Calculations on rhombohedral NPSn2 (R-3m, no. 166) with PET-OMat-S (machine-learned potential) yield a Hill-averaged shear modulus G_H of 41.20 GPa, an E_VRH of 107.6 GPa, a C11 of 145.9 GPa, a C12 of 76.05 GPa, a C13 of 60.56 GPa and a C33 of 145.2 GPa. With GGA-PBE, we obtain for rhombohedral CCrNZr (R3m, no. 160) (remark: not the ground state) a magnetic moment of 0.60 Bohr magnetons per atom. Calculations on tetragonal ordered SrHf0.5Ti0.5O3 (P4/mmm, no. 123) (+2.4% axial strain in the [001] direction) with GGA-PBEsol yield a cell volume per atom of 13.0 Å^3/atom. Calculations on hexagonal ordered W0.5Mo0.5Se2 (P-6m2, no. 187) with DFT-LDA yield a cell volume per atom of 19.4 Å^3/atom. With HSE, we obtain for tetragonal ordered In0.5Al0.5Sb (P-4m2, no. 115) ((001) biaxial strain, ε = -2.25%) a calculated min. direct gap of 1.449 eV. With GGA-PBE, we obtain for rhombohedral NaNbO3 (R3m, no. 160) ((0001) biaxial strain, ε = -0.75%) a cell volume per atom of 12.6 Å^3/atom. Experiment gives unstrained NaNbO3 (Pbcm) a volume of 11.88 Å³/atom (diffraction). Calculations on Pt2NiCu3 (P-3m1) (+1% biaxial strain in the (0001) plane) with GGA-PBE yield a density of states within about 0.2 eV of the Fermi energy of 0.849 states/eV per atom, a spin polarization around the Fermi energy of -49.91 %, a maximum local spin moment of 0.727 μ_B, an E_strained − E_unstrained of 2.507 meV atom⁻¹ and a mean in-plane stress σ_∥ (positive = tensile) of 3.055 GPa. With DFT-LDA, we obtain for tetragonal Mn5Pt2Re (P4/mmm, no. 123) (under biaxial strain of +3% in the (001) plane, other dimensions fixed) a density of states within about 0.2 eV of the Fermi energy of 0.989 states/eV per atom, a spin polarization around the Fermi energy of -9.30 % and a maximum local spin moment of 3.166 μ_B. With MACE-MPA-0 (machine-learned potential), we obtain for cubic CdMn (Pm-3m, no. 221) (remark: not the ground state; without LO-TO splitting) a highest Γ-point phonon frequency of 171 cm^-1. Calculations on orthorhombic CO4Si (Cmmm, no. 65) (2 GPa) with PBE+D3(BJ) yield a cell volume per atom of 7.5 Å^3/atom. Calculations on trigonal ordered MnTe0.5Se0.5 (P3m1, no. 156) with MACE-MPA-0 (machine-learned potential) yield a Hill-averaged shear modulus G_H of 13.47 GPa, an E_VRH of 36.27 GPa, a C11 of 59.28 GPa, a C12 of 30.84 GPa, a C13 of 27.85 GPa and a C33 of 61.89 GPa. Calculations on orthorhombic ordered SrZr0.5Ti0.5O3 (Amm2, no. 38) with GGA-PBE (remark: doubtful) yield an orientationally averaged effective hole mass (harmonic average) of 1.379 m₀. With PET-OMat-S (machine-learned potential), we obtain for tetragonal Mn3Ni3Sn2 (P4mm, no. 99) a cell volume per atom of 13.8 Å^3/atom. With vdW-DF-C09, we obtain for tetragonal Hf3NbS8 (P-4m2, no. 115) (remark: doubtful: it includes the strain energy of another functional's geometry) a formation energy of -1.39 eV atom⁻¹. With r²SCAN, we obtain for rhombohedral Sb (R-3m, no. 166) (remark: doubtful) a density of states within about 0.2 eV of the Fermi energy of 0.053 states/eV per atom and an energy relative to the Pm-3m phase of -78.09 meV atom⁻¹. With GGA-PBE, we obtain for MnPdPt2 (P4mm) (on the lattice of MnPdCo2) an average nearest-neighbor distance ⟨d_NN⟩ of 2.527 Å and an avg. 1NN shell distance (Pt site) of 2.669 Å. With rigid-ion Morse (force field), we obtain for orthorhombic ordered Sn0.5Si0.5O2 (Cmmm, no. 65) ((001) biaxial strain, ε = -0.75%) an E_strained − E_unstrained of 1.768 meV atom⁻¹ and a mean in-plane stress σ_∥ (positive = tensile) of -3.772 GPa. With GGA-PBEsol, we obtain for rhombohedral PtSbTe3 (R-3m, no. 166) a density of states within about 0.2 eV of the Fermi energy of 0.499 states/eV per atom. Calculations on cubic GeS (Fm-3m, no. 225) with WC yield a formation energy of -0.29 eV atom⁻¹. Measurements on GeS (orthorhombic, Pnma) find a formation enthalpy of -69 kJ/mol. With GGA-PBEsol, we obtain for orthorhombic ordered Ta0.5Nb0.5Al3 (Cmmm, no. 65) ((010) biaxial strain, ε = -1.5%) (remark: without LO-TO splitting) a highest Γ-point phonon frequency of 421 cm^-1. Calculations on hexagonal Se6SnTe2W3 (P-6m2, no. 187) with optB88-vdW yield a density of states within about 0.4 eV of the Fermi energy of 0.241 states/eV per atom. Calculations on tetragonal BaO2 with GGA-PBEsol yield a conduction-band effective mass of 0.54 m₀. With GGA-PBE, we obtain for GeSi7 (Amm2) a calculated min. direct gap of 0.637 eV. Calculations on orthorhombic ordered GaP0.4As0.6 (Imm2, no. 44) (-1% axial strain in the [010] direction) with GGA-PBEsol yield a unit-cell parameter a of 3.942 Å, a lattice constant b of 19.49 Å, a lattice constant c of 5.588 Å, a ρ of 4.914 g/cm³, an average nearest-neighbor distance ⟨d_NN⟩ of 2.381 Å and a shortest bond length from Ga to its first coordination sphere of 2.348 Å. With GGA-PBE, we obtain for rh-In2O3 ((0001) biaxial strain, ε = +1.5%) an orientationally averaged effective hole mass (harmonic average) of 2.781 m₀. With rVV10, we obtain for hexagonal NbSTe (P-6m2, no. 187) a density of states within about 0.2 eV of the Fermi energy of 1.222 states/eV per atom. With LAK, we obtain for trigonal AlCNbTi (P-3m1, no. 164) a density of states within about 0.2 eV of the Fermi energy of 0.276 states/eV per atom. Calculations on rutile O2Sn (P42/mnm, no. 136) ((001) biaxial strain, ε = -1.5%) with GGA-PBE yield a unit-cell parameter a of 4.748 Å, a lattice constant c of 3.272 Å, a ρ of 6.785 g/cm³, an average nearest-neighbor distance ⟨d_NN⟩ of 2.059 Å, a shortest bond length from O to its first coordination sphere of 2.059 Å and a distance from oxygen to the furthest atom in its first coordination sphere of 2.088 Å. Experimentally, unstrained O2Sn (cassiterite, P42/mnm) has a density of 7.02 g/cm³ (specific gravity). Experimentally, unstrained O2Sn (rutile, P42/mnm) has a = 4.734, c = 3.185 Å. Calculations on monoclinic ordered In0.75Al0.25N (Pc, no. 7) ((001) biaxial strain, ε = -1%) with GGA-PBEsol yield a calculated min. direct gap of 0.475 eV. Calculations on orthorhombic GeNNaO (Pca21, no. 29) (+3% shear, axes [001] and [010]) with GGA-PBE yield an E_strained − E_unstrained of 1.541 meV atom⁻¹ and a τ of 1.198 GPa. Calculations on orthorhombic ordered Ge0.5Si0.5O2 (Cmmm, no. 65) ((001) biaxial strain, ε = -3%) with GGA-PBEsol yield a calculated bandgap energy of 3.49 eV. Calculations on hexagonal AlCoN2Ti4 (P-6m2, no. 187) (1.5 GPa) with r²SCAN yield a density of states within about 0.2 eV of the Fermi energy of 0.724 states/eV per atom.